NaNdO2 (space group I41/amd), on the lattice of NaGdO2
functional: PBEsol+U
remark: doubtful: the cell isn't fully relaxed
total magnetic moment per atom: 0.75 μB/atom

rhombohedral AuO2V (space group R-3m), spins ferromagnetic
functional: PBE+D3(BJ)
cell volume per atom: 13.4 Å³/atom

Mo2S3Se, nanosheet, -0.8% biaxial strain in its plane
functional: CHGNet 0.3.0 (machine-learned potential)
lowest ω_opt(Γ) (< 0 if imaginary): 125.2 cm-1

HfGeTi2O8 (space group P2), -1.2% biaxial strain in the (001) plane
functional: DFT-PBE
calculated VBM–CBM gap: 2.77 eV

zinc-blende CdTe (space group F-43m), on the lattice of HgTe
functional: PBE+D3(BJ)
isotropic shear modulus μ (Hill approximation): 12.75 GPa
Young's modulus E in the Hill approximation: 34.22 GPa
c44: 17.77 GPa
transverse wave speed c_T in a polycrystalline solid: 1.519 km/s
θ_D from elastic constants: 153.7 K
experimental value: unstrained CdTe (F-43m): shear modulus 14.2 GPa, C44 20.2 GPa (300 K), Debye temperature 160 K (calorimetric, limit T to 0 K); unstrained CdTe (cubic, F-43m): Young's modulus 36.52 GPa; unstrained CdTe (zincblende, F-43m): transverse speed of sound 1.7 km/s (300 K)

nickelous bromide, nanosheet
functional: DFT (LDA)
ionization energy: 5.67 eV

hexagonal silver monochloride (space group P6_3mc)
functional: PET-OMat-S (machine-learned potential)
lowest ω_opt(Γ) (< 0 if imaginary): 25.52 cm-1

AlB2-type niobium diboride, +2.4% biaxial strain in the (0001) plane, other dimensions held
functional: optB88-vdW
remark: without LO-TO splitting
maximum zone-center phonon frequency (no LO-TO splitting): 676 cm-1

orthorhombic NiSiTi, -2% biaxial strain in the (001) plane
functional: DFT (LDA)
cell volume per atom: 12.1 Å³/atom
experimental value: unstrained NiSiTi (Pnma): volume 13.19 Å³/atom (diffraction)

cubic holmium monoarsenide (space group Fm-3m)
functional: DFT-r2SCAN
remark: not the ground state
DOS within ~0.2 eV of E_F: 0.222 states/eV per atom
⟨v_F⟩: 1.589 10⁵ m/s
spin polarization around the Fermi energy: -58.52 %
highest spin magnetic moment among all atomic sites: 3.876 Bohr magnetons

β-cristobalite silicon(IV) oxide (space group I-42d), +1% biaxial strain in the (001) plane, other dimensions held
functional: PW91
calculated lowest direct band-gap energy E_dir: 5.702 eV
experimental value: unstrained SiO2 (P42/mnm): optical gap 8.75 eV (single crystal, 290 K, optical absorption threshold)

α-N2SZr2, -1.2% biaxial strain in the (11-20) plane
functional: PET-OMat-S+D3(BJ) (machine-learned potential)
strain-induced change in total energy: 3.524 meV atom⁻¹
mean biaxial stress (tension positive): -3.344 GPa

Cr2O3 (space group R-3c), -2.25% uniaxial strain along [0001], other dimensions held
functional: MACE-MPA-0 (machine-learned potential)
strain-induced change in total energy: 5.228 meV atom⁻¹
tension-positive uniaxial stress: -7.475 GPa

rhombohedral C2N3Ti5 (space group R-3m), -2% biaxial strain in the (0001) plane
functional: MS2
DOS within ~0.2 eV of E_F: 0.304 states/eV per atom
strain-induced change in total energy: 16.17 meV atom⁻¹
mean biaxial stress (tension positive): -13.03 GPa

orthorhombic Cd2HgTe3 (space group C222), +1% biaxial strain in the (001) plane
functional: r2SCAN+rVV10
calculated lowest direct band-gap energy E_dir: 0.365 eV

matlockite-type SrFBr (space group P4/nmm), -3% uniaxial strain along [110]
functional: DFT-HSE06
calculated lowest direct band-gap energy E_dir: 6.315 eV

NaCl-type barium monoselenide, +1.2% uniaxial strain along [111]
functional: DFT-PBEsol
lowest ω_opt(Γ) (< 0 if imaginary): 105.3 cm-1
mean high-frequency relative permittivity: 5.481
directionally averaged long-wavelength refractive index: 2.341
birefringence Δn (n_e − n_o): 0.007
experimental value: unstrained BaSe (cubic, Fm-3m): refractive index 2.268 (at 589 nm, 298 K); unstrained BaSe (rock-salt, Fm-3m): electronic permittivity 4.9

orthorhombic O5SnW (space group Pmn2_1), on the lattice of TiWO5
functional: DFT-PBEsol
nearest-neighbor distance averaged over all atoms: 1.858 Å
average distance from the Sn site to the atoms in its nearest-neighbour shell: 1.917 Å

Hf5CuSn3 (space group P63/mcm)
functional: WC
DOS within ~0.4 eV of E_F: 0.707 states/eV per atom

body-centered cubic columbium
functional: DFT-PBE
DOS within ~0.2 eV of E_F: 1.565 states/eV per atom
⟨v_F⟩: 5.441 10⁵ m/s

PbSi5N8 (space group Pm)
functional: DFT-PBE
conduction-band effective mass: 0.56 m0

zinc-blende aluminum monophosphide (space group F-43m), -2% biaxial strain in the (110) plane
functional: GFN1-xTB (tight binding)
lowest ω_opt(Γ) (< 0 if imaginary): 376.9 cm-1

orthorhombic Cu4NiPdSn2 (space group Pmm2), -3% biaxial strain in the (001) plane
functional: DFT-r2SCAN
DOS within ~0.2 eV of E_F: 0.353 states/eV per atom
strain-induced change in total energy: 16.91 meV atom⁻¹
mean biaxial stress (tension positive): -6.343 GPa

monoclinic HfMgO7Si2 (space group C2), +2.4% biaxial strain in the (010) plane, other dimensions held
functional: DFT-PBEsol
conduction-band effective mass: 0.51 m0

SrPb3 (space group Pm-3m), +3% biaxial strain in the (111) plane
functional: DFT-PBEsol
cell volume per atom: 31.3 Å³/atom
experimental value: unstrained SrPb3 (P4/mmm): volume 30.84 Å³/atom (diffraction)

orthorhombic Mg2O3Zn (space group Pmmm), at 1.5 GPa
functional: DFT-PBEsol
remark: without LO-TO splitting
maximum zone-center phonon frequency (no LO-TO splitting): 611 cm-1

2H-LiNbS2 (space group P6_3/mmc), -3.6% uniaxial strain along [11-20]
functional: DFT-PBE
strain-induced change in total energy: 12.13 meV atom⁻¹
tension-positive uniaxial stress: -6.848 GPa

trigonal Al3In2N6Y (space group P3m1)
functional: DFT-PBE
formation energy from the elements: -0.58 eV/atom

VNbO4 (space group Pmma), +1.5% uniaxial strain along [010]
functional: DFT-PBE
length of lattice vector a: 6.185 Å
lattice parameter b: 4.031 Å
lattice constant c: 8.660 Å
calculated density: 3.197 g/cm3
nearest-neighbor distance averaged over all atoms: 1.880 Å
d_min(V–first shell): 1.785 Å

trigonal AlHfN3Zr (space group P3m1)
functional: PET-OMat-S (machine-learned potential)
c44: 146.5 GPa
maximum phonon frequency at Γ (simulation cell): 651.2 cm-1
Voigt-Reuss-Hill Poisson ratio ν_VRH: 0.255
longitudinal acoustic velocity (polycrystalline average): 7.067 km/s
transverse wave speed c_T in a polycrystalline solid: 4.056 km/s
θ_D from elastic constants: 605.0 K

trigonal K3NaO6Te2 (space group P-3), -1.2% biaxial strain in the (0001) plane
functional: optB86b-vdW
harmonic mean of the directional hole effective masses: 2.005 m0

orthorhombic O6Pb2SnZr (space group Pmm2)
functional: MACE-MPA-0 (machine-learned potential)
cell volume per atom: 14.7 Å³/atom